Computed values

We ran SevenNet-0 (machine-learned potential) on Na<sub>2</sub>NbO<sub>3</sub>F [I4mm, tetragonal] and found that its volume per atom is 13.9 Å3/atom.
When BiTeSe [C2/m, monoclinic] is calculated with PET-OMAD-S (machine-learned potential), the volume per atom is 29.7 Å3/atom.
When Au<sub>3</sub>Ag<sub>2</sub> [C2/m, monoclinic] is calculated with WC, the volume per atom is 17.2 Å3/atom.
When L12 PdCu<sub>3</sub> [Pm-3m, cubic] is calculated with r2SCAN meta-GGA, the volume per atom is 12.4 Å3/atom. Experiment gives it a volume of 12.56 Å³/atom (diffraction).
We ran DFT (PBEsol) on ordered Ga<sub>1.5</sub>Al<sub>0.5</sub>PN [Pm, monoclinic] and found that its volume per atom is 15.2 Å3/atom.
When Rb<sub>2</sub>NaIrCl<sub>6</sub> [I4/m, tetragonal] is calculated with SCAN0, the volume per atom is 25.6 Å3/atom.
We ran sX-LDA on ordered Cd<sub>0.5</sub>Hg<sub>0.25</sub>Zn<sub>0.25</sub>Se [I-4, tetragonal] and found that its volume per atom is 26.6 Å3/atom.
When ordered LaTa<sub>0.5</sub>Nb<sub>0.5</sub>S<sub>4</sub> [C2, monoclinic] is calculated with MS1, the volume per atom is 23.8 Å3/atom.
When Cu<sub>2</sub>P [Fm-3m, cubic] is calculated with DFT-LDA, the volume per atom is 12.9 Å3/atom.
We ran PBE0 on In<sub>4</sub>As<sub>3</sub>Bi [Amm2, orthorhombic] and found that its volume per atom is 30.7 Å3/atom.
When TaMo2 [P4/nmm] is calculated with PET-MAD-S 1.6 (machine-learned potential), the volume per atom is 16.5 Å3/atom.
We ran r2SCAN meta-GGA on ordered Ga<sub>0.5</sub>Al<sub>0.5</sub>As<sub>0.75</sub>Sb<sub>0.25</sub> [C2, monoclinic] and found that its volume per atom is 24.3 Å3/atom.
When zinc-blende BeSe [F-43m] (+1.6% biaxial strain in the (110) plane) is calculated with r2SCAN meta-GGA, the volume per atom is 17.7 Å3/atom.
When NaLiCdO<sub>2</sub> [P3m1, trigonal] (-1.5% biaxial strain parallel to (11-20)) is calculated with r²SCAN+D4, the volume per atom is 12.0 Å3/atom.
When InB3As2Sb2 [R3m] is calculated with PET-MAD-S 1.6 (machine-learned potential), the volume per atom is 19.2 Å3/atom.
We ran HSE06 hybrid DFT on CdIn<sub>2</sub>GeAs<sub>4</sub> [I-42m, tetragonal] and found that its volume per atom is 26.9 Å3/atom.
When Rb6Te2SeS [P3] is calculated with r2SCAN meta-GGA, the volume per atom is 41.7 Å3/atom.
When NiAgIn<sub>4</sub> [P4/mmm, tetragonal] (at p = 6 GPa) is calculated with PET-OMat-S (machine-learned potential), the volume per atom is 20.7 Å3/atom.
When InZn [Fd-3m] is calculated with TM, the volume per atom is 20.1 Å3/atom.
We ran PET-OMAD-S (machine-learned potential) on Ga<sub>2</sub>S<sub>3</sub> [Fddd, orthorhombic] and found that its volume per atom is 18.7 Å3/atom. In experiments on Ga2S3 (Cc), the volume is 21.34 Å³/atom (294 K, diffraction).
When CuPt-ordered In<sub>0.5</sub>Al<sub>0.5</sub>P (-3% biaxial strain parallel to (0001)) is calculated with PET-OMat-S+D3(BJ) (machine-learned potential), the volume per atom is 21.8 Å3/atom.
We ran HSE06 hybrid DFT on CsBC [P-6m2, hexagonal] and found that its volume per atom is 14.8 Å3/atom.
We ran PET-OMAD-S (machine-learned potential) on wurtzite GaP [P6<sub>3</sub>mc, hexagonal] and found that its volume per atom is 20.1 Å3/atom. Experiment gives GaP (F-43m) a volume of 20.24 Å³/atom (diffraction).
We ran DFT (PBEsol) on tetragonal YSi<sub>2</sub> and found that its volume per atom is 18.7 Å3/atom. In experiments on YSi2 (P6/mmm), the volume is 17.71 Å³/atom (diffraction).
When Fr<sub>3</sub>Cs<sub>2</sub>HBr<sub>4</sub> [C2/m, monoclinic] is calculated with r2SCAN meta-GGA, the volume per atom is 48.0 Å3/atom.
When CaMgYZn [P4mm, tetragonal] is calculated with PET-OMat-S (machine-learned potential) (remark: doubtful: it relaxed to a cell whose proportions differ from the given one's by over 8%), the volume per atom is 26.5 Å3/atom.
We ran r2SCAN meta-GGA on ordered Mg<sub>0.5</sub>Cd<sub>0.5</sub>GeAs<sub>2</sub> [I-4, tetragonal] and found that its volume per atom is 24.9 Å3/atom.
When V<sub>2</sub>Nb<sub>4</sub>C<sub>3</sub> [P-3m1, trigonal] is calculated with HSE06 hybrid DFT, the volume per atom is 12.8 Å3/atom.
We ran SevenNet-0 (machine-learned potential) on CaGeP<sub>2</sub>O<sub>8</sub> [C2/m, monoclinic] and found that its volume per atom is 12.0 Å3/atom. Experimentally, CaGeP2O8 (C2/c) has a volume of 11.48 Å³/atom (293 K, diffraction).
When Pb2Se3S [R-3m] is calculated with DFT (PBEsol), the volume per atom is 27.2 Å3/atom.
When BaHfAu<sub>2</sub>Ga<sub>2</sub> [P-6m2, hexagonal] is calculated with r2SCAN meta-GGA, the volume per atom is 22.8 Å3/atom.
When ordered In<sub>0.8</sub>Al<sub>0.2</sub>As<sub>0.2</sub>Sb<sub>0.8</sub> [R3m, rhombohedral] is calculated with HISS, the volume per atom is 31.9 Å3/atom.